r2SCAN meta-GGA gives In at the Sn position (site 1 of 2) in Ag₅HgSn₂ intermetallic (Pm, monoclinic) (site fraction 1/8) a cell parameter a of 5.346 Å, a b-axis length of 4.824 Å, a lattice constant c of 6.080 Å, an average bond length at the dopant site (12 nearest neighbors) of 3.014 Å and a volume change per atom of -0.425 %.

DFT (PBEsol) predicts that hcp Sc (P63/mmc) has a cell parameter a of 3.276 Å and a lattice constant c of 5.083 Å. Experiment gives it a = 3.309, c = 5.268 Å (hexagonal close packed, 298 K, average of several determinations).

DFT (PBE) predicts that Si substituting for P (site 1 of 3) in Nb3AsP2 (C2) (8.33% Si) has a cell parameter a of 4.803 Å, a b-axis length of 11.52 Å, a lattice constant c of 7.577 Å, an average bond length at the dopant site (6 nearest neighbors) of 2.601 Å and a volume change per atom of 0.375 %.

r2SCAN meta-GGA predicts that wurtzite GaSb (P6₃mc, hexagonal) has a cell parameter a of 4.321 Å, a lattice constant c of 7.129 Å, a volumetric mass density of 5.517 g cm⁻³, a mean nearest-neighbour distance of 2.652 Å and a minimum interatomic distance of 2.652 Å. In the lab, GaSb (F-43m) shows a density of 5.619 g/cm³ (single crystal, 293 K).

DFT-LDA gives Ti at the Hf position in CHfNNb (R3m, rhombohedral) (site fraction 1/7) a cell parameter a of 3.132 Å, a lattice constant c of 15.46 Å, an average bond length at the dopant site (6 nearest neighbors) of 2.193 Å and a volume change per atom of -1.177 %.

DFT (PBEsol) gives TaTiN₂ (tantalum titanium nitride) (P6̄, hexagonal) a cell parameter a of 5.112 Å and a lattice constant c of 5.674 Å.

DFT (PBE) predicts that Ti at the In position (next to 2 As and 2 P) in As₅Ga₄In₂P (Pm, monoclinic) (site fraction 1/4) has a cell parameter a of 7.177 Å, a b-axis length of 4.116 Å, a lattice constant c of 10.09 Å, an average bond length at the dopant site (4 nearest neighbors) of 2.492 Å and a volume change per atom of -1.260 %.

DFT (PBEsol) gives C at the N position in AlAsGaN (P3m1, trigonal) (with 11.1% carbon) a cell parameter a of 3.540 Å, a lattice constant c of 6.051 Å, an average bond length at the dopant site (4 nearest neighbors) of 2.034 Å and a volume change per atom of -0.426 %.

DFT (PBE) gives monoclinic HfO₂ (P2₁/c, monoclinic) a cell parameter a of 5.141 Å, a b-axis length of 5.190 Å, a lattice constant c of 5.325 Å, a volumetric mass density of 9.984 g cm⁻³, a mean nearest-neighbour distance of 2.080 Å and a β (conventional cell) of 99.69 degrees. In the lab, it shows a = 5.117, b = 5.175, c = 5.291 Å (on the paper's own axes) and a density of 10.108 g/cm³ (monoclinic, baddeleyite type, 298 K, X-ray density).

PBE+D3(BJ) gives I at the S position (next to 3 Mo) in TiMoS₄ (titanium molybdenum sulfide) (P6̄m2, hexagonal) (site fraction 1/16) a cell parameter a of 3.233 Å, a lattice constant c of 11.98 Å, an average bond length at the dopant site (3 nearest neighbors) of 2.738 Å and a volume change per atom of 2.039 %.

DFT (PBEsol) gives CN₄Si₂ (Aea2, orthorhombic) a cell parameter a of 5.508 Å, a b-axis length of 14.01 Å, a lattice constant c of 4.874 Å, a volumetric mass density of 2.194 g cm⁻³, a mean nearest-neighbour distance of 1.498 Å and a minimum interatomic distance of 1.209 Å. As measured, it has a = 5.44, b = 13.58, c = 4.81 Å (powder, diffraction, on the paper's own axes).

DFT (PBE) gives InScS3 (P63/mmc) a cell parameter a of 4.163 Å and a lattice constant c of 15.74 Å.